First-principles data

trigonal Sc3Zn2Ga intermetallic (P-3m1) was studied in BEEF-vdW, where its ΔHf equals -0.5 eV per atom.
Within PET-OMAD-S (machine-learned potential), tetragonal Na2YGaS4 (sodium yttrium gallium sulfide) (I-4) (remark: doubtful: it relaxed to a cell whose proportions differ from the given one's by over 8%) is found to have a ΔHf of -1.3 eV per atom.
Within SevenNet-0 (machine-learned potential), BaCdH2O2F2 (Pm) is found to have a ΔHf of -2.0 eV per atom.
hexagonal molybdenum diarsenide (P-6m2) was studied in PBEsol, where its ΔHf equals -0.2 eV per atom.
CsKOsO4 (I-4) was studied in MACE-MPA-0 (machine-learned potential), where its ΔHf equals -1.5 eV per atom.
Within N12, monoclinic WTiSn2S8 (tungsten titanium tin sulfide) (C2/m) is found to have a ΔHf of -0.5 eV per atom.
Cd2Zn2S3Se (Amm2) was studied in HSE06 (remark: doubtful: it includes the strain energy of another functional's geometry), where its ΔHf equals -0.8 eV per atom.
Within r2SCAN-L, tetragonal TiIr4Al3 intermetallic (I4/mmm) (remark: doubtful: it includes the strain energy of another functional's geometry) is found to have a ΔHf of -1.0 eV per atom.
Measurements on Pt2Si (I4/mmm) find a formation enthalpy of -190 kJ/mol (298.15 K, calorimetry). Within HSE06, orthorhombic diplatinum silicide (Immm) is found to have a ΔHf of -0.6 eV per atom.
YB2 (I4/mmm) was studied in HSE06, where its ΔHf equals 0.4 eV per atom.
Within HSE06, orthorhombic Cs2CaICl3 (Immm) (remark: doubtful: it includes the strain energy of another functional's geometry) is found to have a ΔHf of -2.1 eV per atom.
trigonal HfPtSe3Te (P3m1) was studied in vdW-DF, where its ΔHf equals -0.9 eV per atom.
monoclinic SnGe6C (Pm) was studied in r2SCAN, where its ΔHf equals 0.3 eV per atom.
Within r2SCAN, cubic Hf2Ru6C (hafnium ruthenium carbide) (Fm-3m) is found to have a ΔHf of -0.4 eV per atom.
Experimentally, IrAl (Pm-3m) has a formation enthalpy of -185 kJ/mol (give or take 0.018, by direct synthesis calorimetry). trigonal IrAl intermetallic (P3m1) was studied in HSE06 (remark: doubtful: it includes the strain energy of another functional's geometry), where its ΔHf equals -0.5 eV per atom.
Within HSE06, rhombohedral FrInSe2 (francium indium selenide) (R-3m) is found to have a ΔHf of -0.9 eV per atom.